Calculated properties

SevenNet-l3i5+D3(BJ) (machine-learned potential) predicts that cubic NbHfSrNaO6 (space group #216) has a volume per atom of 13.4 Å³/atom.
PET-OMat-S+D3(BJ) (machine-learned potential) predicts that monoclinic Zn2Mg2HgSeTe4 (space group #8) has a formation enthalpy of -0.53 eV per atom.
PET-OMat-S (machine-learned potential) predicts that orthorhombic SnAu2In5Sb (space group #44) (remark: doubtful: it relaxed to a cell whose proportions differ from the given one's by over 8%) has a minimum optical phonon frequency ω_min at the Γ point (imaginary modes negative) of 35.63 cm^-1.
In the lab, unstrained SrB2S4 (R-3) shows a volume of 21.93 Å³/atom (diffraction). MACE-MPA-0 (machine-learned potential) gives rhombohedral SrB2S4 (space group #148) (+3% isotropic strain within the (0001) plane) a volume per atom of 24.3 Å³/atom.
r2SCAN+D3(BJ) gives orthorhombic C2H6Br5SeTa (space group #36) a volume per atom of 19.8 Å³/atom.
DFT-PBEsol gives tetragonal Sn2ReMnNd2 (space group #115) (at 4.5 GPa) (remark: doubtful) a net spin moment of 0.69 μ_B/atom.
vdW-DF2 predicts that tetragonal Sn2CdMg3S6 (space group #99) (remark: doubtful: it includes the strain energy of another functional's geometry) has a formation enthalpy of -0.93 eV per atom.
PET-MAD-S 1.6 (machine-learned potential) gives trigonal Al2In4Sb3As3 (space group #156) an elastic stiffness constant C44 of 21.38 GPa, a ν_H of 0.292, a H_V (empirical estimate) of 3.800 GPa, a polycrystalline longitudinal elastic wave velocity v_l of 4.077 km/s, an aggregate shear-wave velocity V_S of 2.211 km/s and an elastic Debye temperature θ_D of 237.3 K.
DFT-r2SCAN predicts that rhombohedral Pb4GeS2Se3 (space group #166) (-0.5% isotropic strain within the (11-20) plane) has an energy relative to the unstrained structure of 0.458 meV/atom and a mean in-plane stress σ_∥ (positive = tensile) of -0.551 GPa.
As measured, Cu2ThP2 (P-3m1) has a = 4.028, c = 6.469 Å (X-ray diffraction). DFT-r2SCAN gives trigonal Cu2ThP2 (space group #164) an a-axis lattice constant of 4.009 Å, a c of 6.487 Å, a D_calc of 7.743 g/cc and an average nearest-neighbor distance of 2.486 Å.
PET-OMat-S (machine-learned potential) gives tetragonal CrCa2O4 (space group #139) a volume per atom of 12.2 Å³/atom.
DFT-r2SCAN gives tetragonal Rb2TeO2F4 (space group #87) (under uniaxial strain of -1.5% in the [100] direction) a computed band gap of 4.02 eV.
DFT-r2SCAN gives tetragonal Ni4Au3Si (space group #123) (at 9 GPa) an a-axis lattice constant of 2.770 Å, a c of 13.13 Å, a D_calc of 14.07 g/cc, an average nearest-neighbor distance of 2.505 Å and a mean first-shell distance at the Ni site of 2.627 Å.
DFT-HSE06 predicts that orthorhombic CuScBaSe3 (space group #63) (+3% uniaxial deformation along [100], cell otherwise fixed) has a computed band gap of 1.62 eV.
TPSSh gives trigonal Sn2Zr2S5Se3 (space group #156) (at 8 GPa) a computed band gap of 0.62 eV.
PBEsol+D3 gives monoclinic InLaSr2Te4 (space group #10) a volume per atom of 34.8 Å³/atom.